{"compound": "InMg", "space_group": "Amm2", "method": "GGA-PBEsol", "calculated band gap Eg [eV]": 0.00}
{"compound": "InYN₂", "space_group": "R3̄m", "system": "(112̄0) slab, 5.2 Å film", "method": "GGA-PBE", "calculated band gap Eg [eV]": 0.00}
{"compound": "hexagonal La₂O₂S", "method": "PBE0@PBE", "calculated band gap Eg [eV]": 5.15}
{"compound": "bcc In", "system": "(110) slab, 16.2 Å film", "method": "PBE+D3", "calculated band gap Eg [eV]": 0.00, "measured": "bulk In (I4/mmm): band gap 0 eV (a metal, no gap)"}
{"compound": "Li4AlGa3C4", "space_group": "P-43m", "method": "GGA-PBEsol", "calculated band gap Eg [eV]": 1.06}
{"compound": "Al₂Se₃", "space_group": "Cc", "system": "(010) slab, 10.0 Å film", "method": "LDA", "calculated band gap Eg [eV]": 1.68, "measured": "bulk Al2Se3 (α, monoclinic, Cc): band gap 3.1 eV"}
{"compound": "ordered MoS₁.₅Se₀.₅", "space_group": "C2/m", "system": "ultrathin sheet, 2 layers", "method": "HSE06@PBE", "calculated band gap Eg [eV]": 1.79, "measured": "MoS1.5Se0.5 (alloy, P63/mmc): optical gap 1.79 eV (1 layer, photoluminescence)"}
{"compound": "Al₂Ga₂NP₃", "space_group": "Pm", "method": "GGA-PBEsol", "calculated band gap Eg [eV]": 0.00}